Calculated properties

[DFT-HSE06] InAl3Sb2As2 (space group No. 160): calculated band gap = 0.34 eV
[DFT-r2SCAN] B20 manganese monogermanide, +1% biaxial strain in the (111) plane: density of states within about 0.2 eV of the Fermi level = 0.519 states/eV per atom, spin polarisation near the Fermi level = -14.18 %, largest spin moment on one atom = 2.925 μB [lab value: unstrained MnGe (B20, P213): ordered moment 1.81 μB (for Mn, neutron powder diffraction)]
[DFT-r2SCAN] ZnMn2TiO6 (space group No. 146), -1.5% biaxial strain in the (0001) plane: largest spin moment on one atom = 4.111 μB, energy relative to the unstrained cell = 5.514 meV/atom, mean in-plane stress, positive in tension = -5.842 GPa
[DFT-HSE06] Zn5Hg2Se7 (space group No. 160): calculated smallest direct gap = 1.053 eV
[DFT-HSE06] Ca10SeSTe8 (space group No. 21): calculated smallest direct gap = 3.234 eV
[DFT-r2SCAN] Ti3TaNb2GeSi2 (space group No. 8): density = 7.375 g/cm³, mean distance to the nearest neighbour = 2.588 Å, lattice constant a = 13.67 Å, lattice constant b = 7.106 Å, lattice constant c = 6.842 Å, β of the conventional cell = 120.0 °
[HSE06+D3(BJ)] C12H16CdN2S8 (space group No. 12), -0.8% biaxial strain in the (010) plane (remark: doubtful): mean electron mass = 1.53 electron masses
[RPA@PBEsol] Cr2CdC (space group No. 160) (remark: doubtful: it includes the strain energy of another functional's geometry): energy of formation = 0.02 eV per atom
[r2SCAN+D3(BJ)] Zr3Nb2Se10 (space group No. 12): energy of formation = -1.30 eV per atom
[r2SCAN+rVV10] VMo2PtTe8 (space group No. 10): net moment = 0.15 μB per atom
[PET-MAD-S 1.6 (machine-learned potential)] CoAuCuBi3 (space group No. 164), at 1.5 GPa: volume = 21.4 Å³ per atom
[LDA (VWN)] TiRu4Al3 (space group No. 123): density of states within about 0.2 eV of the Fermi level = 0.738 states/eV per atom
[M05] C6H10Cl4N4Pt (space group No. 2): calculated smallest direct gap = 5.299 eV
[PBEsol+DMFT] FeCo2Ni2Pt (space group No. 38), Amm2 order with 57% unlike pairs: largest lasting moment of a d shell in the paramagnet = 2.469 μB, largest instantaneous moment of a d shell = 2.734 μB
[PET-OMat-S (machine-learned potential)] Hf4AuC2As (space group No. 187): elastic constant C44 = 81.46 GPa, Poisson's ratio (Hill average) = 0.294, longitudinal speed of sound in a polycrystal = 4.548 km/s, transverse speed of sound in a polycrystal = 2.457 km/s, elastic Debye temperature = 322.5 K
[DFT-HSE06] PdAu2Zn2 (space group No. 166): calculated band gap = 0.00 eV
[DFT (LDA)] CaFeIrGe2 (space group I-4m2): density of states within about 0.2 eV of the Fermi level = 0.703 states/eV per atom, spin polarisation near the Fermi level = -29.18 %, shear modulus (Hill average) = 59.66 GPa, Young's modulus (Hill average) = 154.9 GPa, elastic constant C11 = 204.7 GPa, elastic constant C12 = 80.64 GPa
[DFT-HSE06] Nb6MnIn (space group No. 200): lowest optical phonon at the zone centre (negative if imaginary) = 97.30 cm⁻¹
[MACE-MPA-0 (machine-learned potential)] Zr2V6SiGe3 (space group No. 5): lowest optical phonon at the zone centre (negative if imaginary) = 98.16 cm⁻¹
[DFT-PBEsol] Ba3IrO6 (space group C2/m), -2.4% biaxial strain in the (010) plane (remark: doubtful: two programs disagree under PBEsol): largest spin moment on one atom = 1.489 μB, energy relative to the unstrained cell = 10.37 meV/atom
[DFT-PBEsol] MoNiCu5 (space group Cm): density of states within about 0.2 eV of the Fermi level = 0.736 states/eV per atom
[DFT-r2SCAN] CaAl2ZrO6 (space group R3) (remark: doubtful): mean electron mass = 2.27 electron masses
[TM] face-centered tetragonal indium, +1% uniaxial strain along [001]: reflectance at 589 nm = 91.48 %, refractive index at 589 nm = 0.921, extinction coefficient at 589 nm = 6.289, refractive index at 193 nm = 0.086, extinction coefficient at 193 nm = 1.803 [lab value: unstrained In (I4/mmm): refractive index 0.65 (at 420 nm, 298 K)]
[DFT-r2SCAN] iron metagermanate (space group No. 63): energy of formation = -1.53 eV per atom
[r2SCAN+D3(BJ)] C2H3P (space group Cmc21): hole mass (harmonic mean over directions) = 2.257 m_e
[DFT-HSE06] Fr4CdP2 (space group No. 166): calculated band gap = 0.79 eV
[TPSS] zirconia (space group No. 152) (remark: doubtful: it includes the strain energy of another functional's geometry): energy of formation = -3.21 eV per atom [lab value: ZrO2 (α, monoclinic, P21/c): formation enthalpy -263.04 kcal/mol (single crystal, 298.15 K)]
[HISS] Mn2Ni4PtPd (space group No. 47), +1.5% biaxial strain in the (001) plane: volume = 14.0 Å³ per atom
[DFT-PBEsol] YIn2AlN4 (space group No. 12): volume = 12.0 Å³ per atom
[r2SCAN-L] Ni2In (space group No. 63), +3% uniaxial strain along [100], other dimensions held: density of states within about 0.2 eV of the Fermi level = 0.744 states/eV per atom
[DFT-PBEsol] MnFe (space group No. 67): density = 8.612 g/cm³, mean distance to the nearest neighbour = 2.379 Å, lattice constant a = 2.747 Å, lattice constant b = 3.923 Å, lattice constant c = 7.929 Å, mean distance from the Mn site to its 8 nearest neighbours = 2.395 Å
[TASK] Ba4YSbSe8 (space group Cmmm): calculated smallest direct gap = 0.245 eV